{"formula": "HfAuN(10-11)", "sg": "R-3m", "case": "film thickness 12.1 Å", "xc": "r2SCAN meta-GGA", "remark": "doubtful: the cells may differ in a second way, such as a distortion that only some of them made, so their differences needn't come from the stated change", "ionization potential [eV]": 4.9}
{"formula": "SrAg4Ge2", "sg": "P2/m", "case": "neutral O interstitial, 28-atom cell", "xc": "DFT (PBEsol)", "density of states within about 0.4 eV of the Fermi level [states/eV per atom]": 0.332}
{"formula": "BaMg2Au", "sg": "R3m", "xc": "HSE06 hybrid DFT", "remark": "doubtful: it includes the strain energy of another functional's geometry", "formation energy [eV/atom]": -0.4}
{"formula": "LaAu4Ga3", "sg": "P4/mmm", "case": "neutral Ga_Au defect, 32 atoms/cell", "xc": "r2SCAN meta-GGA", "mean outward shift of the defect site's first shell of neighbours [Å]": 0.019, "largest shift of a host atom [Å]": 0.093}
{"formula": "CaPtAs(110)", "sg": "Pmc21", "case": "film thickness 7.8 Å", "xc": "DFT-LDA", "remark": "doubtful: it includes the strain energy of another functional's geometry", "surface energy [J/m2]": 1.2}
{"formula": "Ba5Ga5Sn", "sg": "P-6m2", "xc": "HSE03", "remark": "doubtful", "density of states within about 0.4 eV of the Fermi level [states/eV per atom]": 0.307}
{"formula": "Hf3Zr3B3N2", "sg": "Cm", "xc": "PET-OMat-S (machine-learned potential)", "volume [Å³/atom]": 15}
{"formula": "La3GeS2(11-20)", "sg": "P-3m1", "case": "film thickness 8.5 Å", "xc": "HSE06 hybrid DFT", "density of states within about 0.2 eV of the Fermi level [states/eV per atom]": 0.371}
{"formula": "TlHgCl3(010)", "sg": "Pnma", "case": "film thickness 8.6 Å", "observed": "bulk TlHgCl3 (Pnma): band gap 2.74 eV (single crystal, 292 K, optical absorption edge)", "xc": "HISS", "calculated smallest direct gap [eV]": 4.459}
{"formula": "AgMnO2", "sg": "C2/m", "xc": "HSE06 hybrid DFT", "remark": "not the ground state", "lattice constant a [Å]": 5.673, "lattice constant b [Å]": 2.898, "lattice constant c [Å]": 6.342, "density [g/cm³]": 6.360, "mean distance to the nearest neighbour [Å]": 1.963, "β of the conventional cell [°]": 102.7}
{"formula": "BaCF(010)", "sg": "C2/m", "case": "film thickness 6.5 Å", "xc": "HSE06 hybrid DFT", "calculated band gap [eV]": 3.9}
{"formula": "Tl2HgSnTe4(100)", "sg": "I-42m", "case": "film thickness 4.2 Å", "xc": "DFT (PBEsol)", "surface energy [J/m2]": 0.2}
{"formula": "Mg3PdIn", "sg": "C2/m", "xc": "r2SCAN meta-GGA", "lattice constant a [Å]": 10.19, "lattice constant b [Å]": 4.550, "lattice constant c [Å]": 8.852, "density [g/cm³]": 4.766, "mean distance to the nearest neighbour [Å]": 2.711, "β of the conventional cell [°]": 92.63}
{"formula": "Pt2B", "sg": "P63/mmc", "case": "Hf_Pt defect, doped with 6.25% hafnium", "xc": "HSE06 hybrid DFT", "density of states within about 0.4 eV of the Fermi level [states/eV per atom]": 0.274}
{"formula": "Sc2Ag2HfZrS8", "sg": "C2/m", "xc": "WC", "remark": "doubtful: it includes the strain energy of another functional's geometry", "formation energy [eV/atom]": -1.4}
{"formula": "tetragonal STO", "sg": "I4/mcm", "case": "In_Sr defect, 1 out of 8", "xc": "DFT (PBEsol)", "remark": "doubtful: the cell's symmetry or starting geometry may have kept it from a lower structure", "substitution energy [eV]": 5.8}
{"formula": "SrCaHgP2(110)", "sg": "Cmc21", "case": "film thickness 12.3 Å", "xc": "vdW-DF3-opt2", "remark": "doubtful: it includes the strain energy of another functional's geometry", "surface energy [J/m2]": 1.1}
{"formula": "HfMoSn2Se8", "sg": "C2/m", "xc": "r2SCAN+rVV10", "remark": "not the ground state", "density of states within about 0.4 eV of the Fermi level [states/eV per atom]": 0.372, "spin polarisation near the Fermi level [%]": 41.16, "largest spin moment on one atom [μB]": 1.617}
{"formula": "Sc8C3Se3O", "sg": "R-3m", "xc": "HISS", "density of states within about 0.4 eV of the Fermi level [states/eV per atom]": 0.281}
{"formula": "RbGdO2", "sg": "R-3m", "case": "(11-20) surface, 3.5 Å film", "xc": "HSE06 hybrid DFT", "calculated band gap [eV]": 3.1}
{"formula": "Zr2TiAu(110)", "sg": "P4/mmm", "case": "film thickness 8.8 Å", "xc": "HSE06 hybrid DFT", "density of states within about 0.2 eV of the Fermi level [states/eV per atom]": 0.750}
{"formula": "Y2ZrN3", "sg": "P-3m1", "xc": "r2SCAN+SOC", "density of states within about 0.2 eV of the Fermi level [states/eV per atom]": 0.184}
{"formula": "BaSrSi", "sg": "F-43m", "xc": "r2SCAN meta-GGA", "lattice constant a [Å]": 7.839, "density [g/cm³]": 3.489, "mean distance to the nearest neighbour [Å]": 3.394, "shortest distance between two atoms [Å]": 3.394}
{"formula": "ordered Ga0.75Al0.25P", "sg": "I212121", "case": "neutral Va_P defect (next to 4 Ga), 32-atom cell, chemical potentials of the pure elements", "xc": "DFT (PBEsol)", "formation energy [eV]": 3.4}